LAK gives epsilon-Ag3Sn in Pmmn (+2.4% biaxial strain in the (001) plane) (remark: doubtful: the k-mesh, or the interpolation on it, may be too coarse) a density of states within about 0.2 eV of the Fermi level of 0.228 states/eV per atom.

DFT-LDA predicts that ordered K0.5Na1.5Ga3 in I4mm (+3% biaxial strain in the (001) plane) has a lattice constant a of 6.040 Å, a lattice constant c of 13.17 Å, a density of 3.639 g/cm³, a mean distance to the nearest neighbour of 2.767 Å, a shortest distance from Ga to its first shell of neighbours of 2.465 Å and a longest distance from Ga to its first shell of neighbours of 3.309 Å.

rev-vdW-DF2 gives lithium chloride in I4/mmm an electron effective mass of 0.53 electron masses.

GGA-PBE predicts that D022 tantalum trialuminide (-1% uniaxial strain along [001]) has a lowest optical phonon at the zone centre (negative if imaginary) of 160.1 cm⁻¹.

PET-OMAD-S (machine-learned potential) gives R8 silicon (+1% uniaxial strain along [0001], other dimensions held) an energy relative to the unstrained cell of 0.928 meV/atom and a uniaxial stress, positive in tension of 1.585 GPa.

PBE0 predicts that CsCdBr3 in P63/mmc (-0.5% uniaxial strain along [0001]) has a calculated smallest direct gap of 4.674 eV. Experimentally, unstrained CsCdBr3 (P63/mmc) has an optical gap of 4.1 eV (experimental value quoted from earlier work).

PET-OMat-S (machine-learned potential) predicts that the manganese cadmium selenide Mn5CdSe in P4/mmm has a formation energy of 0.28 eV per atom.

GGA-PBE predicts that the strontium palladium zinc silicide Sr2PdZnSi6 in Cm (at 20 GPa) has a longest distance from Si to its first shell of neighbours of 2.410 Å and a change in volume of -16.15 %.

vdW-DF predicts that CaF2-type cobalt disilicide (-3% biaxial strain in the (001) plane) (remark: without LO-TO splitting) has a highest zone-center phonon of 337 cm⁻¹.

GGA-PBEsol gives AlPO4 in I-4 a volume of 15.5 Å³ per atom. Experimentally, it has a volume of 12.94 Å³/atom (diffraction).

PBE+D3(BJ) predicts that ordered In0.25Ga0.75Se in Cm (+2.25% uniaxial strain along [100], other dimensions held) has a mean distance to the nearest neighbour of 2.501 Å, a shortest distance from In to its first shell of neighbours of 2.595 Å and a longest distance from In to its first shell of neighbours of 2.636 Å.

rev-vdW-DF2 predicts that SnPtS2Se2 in P2/m has a bulk modulus of 40 GPa.